compound  space group  case  method  remark  result  expt.
ordered Ga1.5Al0.5O3  Cm, No. 8  uniaxial [010] strain of +2%  PET-OMat-S+D3(BJ) (machine-learned potential)  -  ΔE vs. the undeformed cell 3.517 meV per atom; uniaxial stress σ (positive in tension) 5.337 GPa  -
AgNaSe  P4/nmm, No. 129  -  PBE  -  second-order elastic constant C33 58.49 GPa; second-order elastic constant C44 16.45 GPa; polycrystalline Poisson's ratio ν (Hill average) 0.303; polycrystalline longitudinal sound velocity 3.364 km/s; vt (polycrystal) 1.788 km/s; Debye temperature from elastic constants 210.4 K  -
In2O3  Pbcn  -0.5% biaxial strain in the (100) plane  PBE  doubtful  directionally averaged hole effective mass (harmonic mean) 2.217 m_e  -
gold dioxide  P42/mnm, No. 136  -  MACE-MPA-0 (machine-learned potential)  -  mean atomic volume 12.3 A^3/atom  -
As4Ga3In2P  R3m, No. 160  -  PBE+D3  -  mean atomic volume 25.1 A^3/atom  -
rock salt zirconium carbide  -  -  PBE  -  mean atomic volume 13.1 A^3/atom  volume 12.98 Å³/atom (298 K, diffraction)
CdO4Sc2  R3m, No. 160  -  MACE-MPA-0 (machine-learned potential)  -  mean atomic volume 13.9 A^3/atom  -
8H-silicon carbide  -  biaxially strained by +3% in the (0001) plane  PBEsol  -  low-frequency dielectric constant 10.9  unstrained SiC (phase not stated): static permittivity 10 (at high frequency)
In2ClBr  -  sheet, +3% biaxial strain in its plane  r2SCAN  -  electron effective mass m* 0.39 m_e  -
BaO2SnTe  P4/mmm, No. 123  -  MACE-MPA-0 (machine-learned potential)  without LO-TO splitting  maximum zone-center phonon frequency (no LO-TO splitting) 218 cm⁻¹  -
GaAlAs2  Pmn21  -  PBE  -  calculated VBM–CBM gap 1.09 eV  -
CdPbTe2  P3m1, No. 156  -  PBEsol  doubtful  directionally averaged hole effective mass (harmonic mean) 0.451 m_e  -
AgMg14Sb  P-6m2, No. 187  +2% strain along the [0001] axis, no transverse cell relaxation  r2SCAN  -  ⟨dNN⟩ 3.122 Å; shortest Ag nearest-neighbour distance 3.112 Å; longest Ag–X distance (X = first-shell neighbor) 3.136 Å  -
BiSbSeTe2  Cm, No. 8  biaxially strained by -1% in the (001) plane  r2SCAN0  -  calculated smallest valence-to-conduction band gap at the same k-point 1.112 eV  -
W2Nb3  Fmmm  -  PBE  -  mean atomic volume 17.3 A^3/atom  -
CdO12PbSb4  P-31m, No. 162  -  PBEsol  -  directionally averaged hole effective mass (harmonic mean) 1.399 m_e  -
SSeSn4Te2  Pm, No. 6  -  r2SCAN+rVV10  -  E_f -0.37 eV atom⁻¹  -
rock salt nickel oxide  -  -  PBEsol  not the ground state  mean atomic volume 8.7 A^3/atom  volume 9.08 Å³/atom (diffraction)
1T-palladium diselenide  -  -  rev-vdW-DF2  -  crystal density 7.359 g/cc; ⟨dNN⟩ 2.543 Å; unit-cell edge length a 3.779 Å; unit-cell parameter c 4.823 Å; mean Se-site bond distance (CN = 3) 2.543 Å  PdSe2 (distorted pyrite-type orthorhombic, Pbca): density 6.77 g/cm³
fluorite titanium dioxide  Fm-3m, No. 225  -  LDA  -  calculated VBM–CBM gap 1.02 eV  TiO2 (anatase, I41/amd): band gap 3.18 eV
thallium chloride  Cmcm, No. 63  -  PBEsol  -  longest Tl–X distance (X = first-shell neighbor) 3.655 Å  -
Cr4CuO8Zn  I-4m2, No. 119  biaxially strained by +3.6% in the (100) plane  PBEsol  -  average DOS within approximately ±0.4 eV of the Fermi level 0.366 states/eV per atom; spin polarisation of the electronic states near the Fermi level -14.92 %; maximum local spin moment 2.241 μB; ΔE vs. the undeformed cell 21.00 meV per atom  -
GeHfSe8Ti2  Pmm2, No. 25  -  rVV10  -  mean atomic volume 25.2 A^3/atom  -
L11 CuNi  R-3m, No. 166  at 1.5 GPa  PBEsol  -  unit-cell edge length a 2.465 Å; unit-cell parameter c 12.18 Å; crystal density 9.508 g/cc; ⟨dNN⟩ 2.465 Å  -